With HSEsol, we obtain for the (001) surface of MgHf2O5 (space group Cmcm) (10.5 Å film) a computed band gap of 5.0 eV.
Calculations on a free-standing 2D crystal of α-PbO (space group #129) (N = 3 layers) with HSE06@PBE yield a computed band gap of 2.5 eV. When bulk PbO (tetragonal alpha-PbO, P4/nmm) is measured, the band gap is 1.9 eV (optical measurement).
Calculations on HgZn₃S₄ (space group #8) with PBEsol+D3(BJ) yield a computed band gap of 1.2 eV.
With vdW-DF2, we obtain for CdAgZn₂ (space group #225) a computed band gap of 0.0 eV.
Calculations on a free-standing 2D crystal of InAlGaSe₂S with HSE06@PBE yield a computed band gap of 2.8 eV.
With DFT-PBE, we obtain for AuCuSn₂(010) (space group #44) (t_film = 10.7 Å) a computed band gap of 0.0 eV.
Calculations on zinc-blende BeTe with DFT-HSE06 yield a computed band gap of 2.6 eV. Measurements on BeTe (F-43m) find a band gap of 2.7 eV (zincblende).
Calculations on the (11-20) surface of YAlO3 (space group R-3c) (10.5 Å film) with HSEsol yield a computed band gap of 5.7 eV.